DFT results

MS2 run on RbAuC2N2 in R-3, #148 (remark: doubtful: it includes the strain energy of another functional's geometry) finished: formation energy per atom = -0.04 eV atom⁻¹
r2SCAN+SOC run on trigonal PtBi2(10-10) in P31m, #157, 17.3 Å film (remark: doubtful: it includes the strain energy of another functional's geometry) finished: surface energy per unit area = 0.68 J/m²
GGA-PBE run on LaY3P4(1 0 0) in I4/mmm, #139, 14.4 Å film (remark: doubtful) finished: DOS within ~0.2 eV of EF = 0.070 states/eV per atom
PBE+D3(BJ) run on WMoSeS3 in P3m1, #156 finished: mean atomic volume = 17.9 Å³ per atom
DFT-LDA run on Y2TaNbO8 in P-1, #2 finished: calculated band-gap energy = 2.30 eV
DFT-LDA run on W3Mn in R-3m, #166 finished: formation energy per atom = 0.13 eV atom⁻¹
r2SCAN+rVV10 run on ordered W0.25Mo0.75S2 in Cm, #8, sheet, 2 layers (remark: doubtful) finished: ionization potential (IP) = 5.59 eV
r²SCAN run on β-Ga2O3(1 0 0), 17.9 Å film finished: conduction band minimum below the vacuum level = 4.47 eV; vs observed: electron affinity = 4 eV (single crystal, (100) face, photoemission spectroscopy)
r2SCAN+rVV10 run on ordered Hf0.25Zr0.75Se2 in P-3m1, #164, sheet, 1 layer (remark: doubtful: it includes the strain energy of another functional's geometry) finished: formation energy per atom = -1.49 eV atom⁻¹
PBEsol+D3 run on In3AlP4 in P3m1, (11-20) surface, 8.1 Å film finished: ionization potential (IP) = 5.38 eV
MACE-MPA-0 (machine-learned potential) run on LaY2LuO6 in Cm, #8 finished: speed of sound (shear waves, polycrystal) = 2.525 km s⁻¹, elastic-constant Debye temperature TD = 346.1 K
GGA-PBEsol run on Ga6Te4SeS, sheet finished: formation energy per atom = -0.38 eV atom⁻¹
GGA-PBEsol run on MgCd3SSeTe2 in Pmm2, #25 finished: bulk elastic modulus = 46 GPa
HSE run on TiSiC2 in R3m, #160 finished: calculated max. energy gap near EF = 2.217 eV, calculated E_gap (HOMO-LUMO) = 2.217 eV
GGA-PBE run on IrNiSi2, (010) film, about 12 Å thick (on the ordered crystal's own axes), with Pt for the outermost Ir finished: electron work function = 4.63 eV
MACE-MPA-0 (machine-learned potential) run on IrCo2 in P-3m1, #164 finished: lowest zone-center optical phonon frequency (negative if imaginary) = 96.15 cm^-1
GGA-PBE run on alpha-NaS(10-10), 17.7 Å film finished: ionization potential (IP) = 3.75 eV
DFT-LDA run on Si2N2O in Cmc21, #36 finished: lattice constant a = 8.887 angstrom, b-axis length = 5.495 angstrom, lattice parameter c = 4.844 angstrom; vs observed: a = 8.872, b = 5.492, c = 4.849 Å (diffraction, on the paper's own axes)
PBE+D3(BJ) run on InSb3SeTe5 in Pm, #6, sheet, 2 layers finished: average distance from each atom to its closest neighbor = 2.947 angstrom, separation of the outermost nuclei along the surface normal = 17.03 angstrom, avg. interlayer spacing = 9.838 angstrom
GGA-PBEsol run on body-centered tetragonal ZnO(1 0 0), 8.3 Å film finished: calculated min. direct gap = 1.093 eV; vs observed: bulk ZnO (wurtzite, P63mc): band gap = 3.2 eV
r²SCAN run on B1 YBi finished: DOS within ~0.2 eV of EF = 0.114 states/eV per atom
GGA-PBE run on ordered PdGe0.5Si0.5(1 0 0) in Pmn21, #31, 3.5 Å film finished: average distance from each atom to its closest neighbor = 2.355 angstrom, vertical distance between the film's topmost and bottommost nuclei = 2.674 angstrom, minimum nearest-neighbour distance = 2.304 angstrom
GGA-PBE run on PbFBr in P4/nmm, #129, Te at the Br position (TeBr), 1 in 8 finished: total magnetization of the cell = 0.995 μB, largest on-site spin moment = 0.367 μB
LAK run on InAl2P3 in Pmm2 finished: calculated max. energy gap near EF = 2.207 eV, calculated E_gap (HOMO-LUMO) = 2.207 eV